DFT results

Compound & Space group & System & Functional & Remark & Result & observed \\
\hline
Si3N2O3 & Cmcm & - & DFT-r2SCAN & doubtful: it relaxed to a cell whose proportions differ from the given one's by over 8%; without LO-TO splitting & ω_max(Γ) 1154 cm⁻¹ & - \\
BiSbOS₂ & Ima2, #46 & - & rev-vdW-DF2 & - & hole eff. mass (directional harmonic avg.) 0.498 m₀ & - \\
CsIrSe₂ & P6₃/mmc, #194 & - & SOGGA11 & - & formation energy per atom -0.31 eV atom⁻¹ & - \\
Hf2CS & R-3m & - & r2SCAN+SOC & - & cell volume per atom 15.0 Å3/atom & - \\
MgCd4Se5 & I-4 & - & DD-r2SCANH & - & computed E_gap 2.36 eV & - \\
In4Au4BiSb3 & P-43m & on the lattice of In4Ni4BiSb3 & DFT-r2SCAN & - & ⟨d_NN⟩ 2.696 Å; mean distance between the gold site and the 8 closest atoms 2.712 Å & - \\
Pd₂B & Pnnm, #58 & uniaxial [001] strain of -1% & DFT-HSE06 & - & DOS within ~0.2 eV of E_F 0.210 states/eV per atom; ΔE vs. the undeformed cell 0.515 meV per atom; σ (uniaxial, tension positive) -1.719 GPa & - \\
TaTiRu6 & P4/mmm & - & DFT-r2SCAN & - & ρ(300 K) 23.8 μΩ-cm & - \\
CaPdRuSi₂ & I-4m2, #119 & - & HISS & - & elastic modulus C33 206.8 GPa; elastic modulus C44 80.79 GPa; Poisson's ratio (Hill) 0.227; longitudinal sound velocity v_l (polycrystalline) 6.453 km/s; v_t (polycrystal) 3.835 km/s; θ_D from the mean sound velocity 495.2 K & - \\
BaLa₂ZnO₅ & I4/mcm, #140 & - & DFT-HSE06 & - & computed E_gap 4.68 eV & optical gap 4.7 eV (roughly, from a Tauc plot for an indirect gap, at an unstated temperature, by diffuse reflectance, on a powder) \\
In₄NP₃ & R3m, #160 & - & DFT-PBEsol & - & cell volume per atom 22.8 Å3/atom & - \\
Sr₆SnS₈ & Fm-3m, #225 & lattice parameters set to Ca₆SnS₈ values & DFT-HSE06 & - & computed smallest valence-to-conduction band gap at the same k-point 1.984 eV & - \\